* monoclinic sodium nickel oxide: vdW-DF2 (remark: not the ground state) highest spin moment of any atom 0.699 Bohr magnetons [experiment: ordered moment = 1 μB (monoclinic Jahn-Teller distorted layered structure, powder, for Ni, neutron diffraction)]
* CrVO3 in R3c: PBE highest spin moment of any atom 2.392 Bohr magnetons
* NaCoFeF6 in P42nm: r²SCAN highest spin moment of any atom 4.270 Bohr magnetons
* Eu2Cu2Cd in P4/mbm: PBE+U highest spin moment of any atom 6.760 Bohr magnetons
* potassium cobalt fluoride in P4/mmm, -2% uniaxial strain along [100]: HSEsol highest spin moment of any atom 2.767 Bohr magnetons [experiment: unstrained KCoF3 (P4/mmm): ordered moment = 3.33 μB (powder, for Co, neutron diffraction)]
* rutile NiF2 in P42/mnm: PBE+U (remark: not the ground state) highest spin moment of any atom 1.836 Bohr magnetons [experiment: ordered moment = 2 μB (rutile, for Ni)]
* GeCrTe3, atomically thin sheet: revPBE highest spin moment of any atom 3.095 Bohr magnetons
* Na6Mn2O5 in P42/mnm: r²SCAN highest spin moment of any atom 3.730 Bohr magnetons
* RbIn2FeF10 in Pmma: r²SCAN highest spin moment of any atom 4.290 Bohr magnetons
* CoAl4O7 in C2/c: r²SCAN highest spin moment of any atom 2.710 Bohr magnetons
* BaMnAsCl in Cm, +3.6% biaxial strain in the (001) plane, other dimensions held: LDA highest spin moment of any atom 3.977 Bohr magnetons
* V2SbPSe6, sheet: HSE06 highest spin moment of any atom 2.182 Bohr magnetons
* Na8Cu3Mn2O10 in Cm: PBE+U highest spin moment of any atom 3.800 Bohr magnetons
* RbMnBO3 in P213: r²SCAN highest spin moment of any atom 4.540 Bohr magnetons
* manganese dioxide in Pa-3, spins ferromagnetic: PBE+U highest spin moment of any atom 3.222 Bohr magnetons [experiment: MnO2 (rutile, P42/mnm): ordered moment = 2.34 μB (for Mn, neutron scattering)]
* Ba3Ru2CoO9 in P-3m1: r²SCAN highest spin moment of any atom 2.750 Bohr magnetons
* Na2Mn2AsSb in P4mm, -1.2% uniaxial strain along [110]: PBEsol highest spin moment of any atom 3.426 Bohr magnetons, E_strained − E_unstrained 0.649 meV/atom, stress along the uniaxial loading direction (positive for tension) -0.800 GPa
* MnFeAs2O7 in C2: r²SCAN highest spin moment of any atom 4.570 Bohr magnetons
* tricobalt tellurate in P-1: r²SCAN highest spin moment of any atom 2.680 Bohr magnetons [experiment: Co3TeO6 (R3): ordered moment = 2.87 μB (for Co, 1.5 K, neutron powder diffraction)]
* Ruddlesden–Popper Sr3V2O7 in I4/mmm: r²SCAN highest spin moment of any atom 0.910 Bohr magnetons
* Cs4Fe2O5 in C2/c: PBE+U highest spin moment of any atom 4.110 Bohr magnetons
* Na2CoC2O6 in P-1: r²SCAN highest spin moment of any atom 2.720 Bohr magnetons
* MnZnSe2 in P3m1, -2.4% biaxial strain in the (11-20) plane, other dimensions held: AM05 highest spin moment of any atom 4.613 Bohr magnetons, E_strained − E_unstrained 11.72 meV/atom, average of the two in-plane principal stresses (tension taken as positive) -3.354 GPa
* ilmenite-type manganese metagermanate in R-3, +2.4% biaxial strain in the (0001) plane, other dimensions held: PBEsol highest spin moment of any atom 4.408 Bohr magnetons, average of the two in-plane principal stresses (tension taken as positive) 10.10 GPa [experiment: MnGeO3 (R-3): ordered moment = 4.6 μB (for Mn, at 4.2 K, by neutron diffraction, on a powder)]
* Li3Mn8O16 in P-4m2: r²SCAN highest spin moment of any atom 3.520 Bohr magnetons
* GdPtPdAs2 in P4/nmm: PBE+U highest spin moment of any atom 6.910 Bohr magnetons
* nickel bromide, atomically thin sheet: TPSS highest spin moment of any atom 1.432 Bohr magnetons
* CdMnTe2 in I-42d: PBE (remark: not the ground state) highest spin moment of any atom 4.274 Bohr magnetons, ΔE (vs. P-3m1 phase) -121.2 meV/atom
* Li17Ni3Sn6 in P31m: PBE highest spin moment of any atom 0.000 Bohr magnetons
* VCrCl6, atomically thin sheet: PBEsol highest spin moment of any atom 2.855 Bohr magnetons
* cobalt chloride in C2/m: rev-vdW-DF2 (remark: not the ground state) highest spin moment of any atom 2.367 Bohr magnetons [experiment: CoCl2 (rhombohedral, R-3m): ordered moment = 3.1 μB (for Co, neutron diffraction)]
* Li2V3NbO8 in Cc: r²SCAN highest spin moment of any atom 1.800 Bohr magnetons